[PBE0] ZrTiS2Se2 in P3m1, neutral Se interstitial, under -3% of biaxial strain in the (0001) plane, 24-atom cell (remark: doubtful: the moment doesn't fit the electron count, so bands are partly filled on this k-mesh): theoretical HOMO-LUMO energy gap ΔEHL = 0.000 eV, total magnetization of the cell = 1 μB, maximum local spin moment = 0.317 μB
[r2SCAN] TiVO3 in R3c, neutral O interstitial, 40-atom cell (remark: not the ground state): maximum host-atom displacement = 0.881 Å
[MACE-MPA-0 (machine-learned potential)] Mg₄Ge₂SnSiN₈ in P1: B0 = 145 GPa
[RPBE] ordered Si₀.₅Ge₀.₅C in P4/mmm: volume per atom = 10 Å3/atom
[PET-MAD-S 1.6 (machine-learned potential)] gamma-TiCu: volume per atom = 14 Å3/atom; vs lab value: volume 14.22 Å³/atom (diffraction)
[PBE] Pt₃GeSi in Cmcm, Sn atom occupying a Ge lattice site (SnGe), 1/6 substitution: electronic DOS in a window of about ±0.4 eV centered on the Fermi energy = 0.328 states/eV per atom
[HSE06] ordered Ge₀.₉₃₇₅Si₀.₀₆₂₅ in P3m1: theoretical largest gap near EF = 0.376 eV, theoretical HOMO-LUMO energy gap ΔEHL = 0.376 eV
[PBEsol] yttrium platinum silicide YPt₂Si₂ in P4/nmm: electronic DOS in a window of about ±0.2 eV centered on the Fermi energy = 0.497 states/eV per atom
[r2SCAN] TiSiC2 in Cm, Sb substituting for Si (site 4 of 5), 10% Sb: theoretical largest gap near EF = 0.921 eV, theoretical HOMO-LUMO energy gap ΔEHL = 0.000 eV
[r2SCAN] ZnAuGe2 in Pmn21: electronic DOS in a window of about ±0.2 eV centered on the Fermi energy = 0.383 states/eV per atom
[optB88-vdW] hcp titanium(0001) surface, thickness t = 15.8 Å: theoretical band gap Eg = 0.0 eV; vs lab value: bulk Ti (P63/mmc): band gap 0 eV (a metal, no gap)
[r2SCAN] ordered Mg₀.₂Zn₀.₈S(112̄0) surface in R3m, thickness t = 7.8 Å: surface energy σ = 0.5 J/m^2